Formula	Symmetry	Theory	Remark	Result	experimental value
monoclinic GeNb2Si3W2	No. 6	r²SCAN+SOC	-	average DOS within approximately ±0.2 eV of the Fermi level 0.431 states/eV per atom	-
CaFe2As2	P-3m1	MS-B86bl	not the ground state	mean atomic volume 19 Å^3/atom	-
orthorhombic AuRbS2	No. 47	HSE06	-	computed band gap Eg 1.4 eV	-
monoclinic CGe2Si2	No. 8	PET-MAD-S 1.6 (machine-learned potential)	-	ΘD (elastic) 530.5 K	-
K3Sc3Se2STe3	Cm	PET-MAD-S 1.6 (machine-learned potential)	-	heat of formation -1.7 eV per atom	-
hexagonal Mg7Sn	No. 187	r²SCAN	-	density 2.655 g/cm³; mean nearest-neighbor separation 3.134 angstrom; mean bond length between the Sn site and its 12 nearest neighbours 3.177 angstrom	-
orthorhombic As2Ca2GePd4Si	No. 38	vdW-DF-cx	doubtful: it includes the strain energy of another functional's geometry	heat of formation -0.8 eV per atom	-
monoclinic Al4As3GaNP	No. 8	PBEsol	-	maximum phonon frequency at Γ (simulation cell) 684.5 cm⁻¹; formation energy referenced to the Cm phases of Ga5NPAs3 and Al5NPAs3 26.28 meV atom⁻¹	-
monoclinic FeGe3Se2Te2	No. 8	PBEsol	not the ground state	average DOS within approximately ±0.2 eV of the Fermi level 0.750 states/eV per atom; spin polarization near EF -64.07 %; maximum atom-resolved spin moment 2.993 μB	-
Ni2P	P-62m	MS-B86bl	-	mean atomic volume 11 Å^3/atom	volume 11.17 Å³/atom (diffraction)
cubic Nb3Ni	No. 223	r²SCAN	without LO-TO splitting	highest-frequency Γ mode without LO–TO splitting 293 cm⁻¹	-
hexagonal Ag3Nb4	No. 191	HSE06	without LO-TO splitting	highest-frequency Γ mode without LO–TO splitting 302 cm⁻¹	-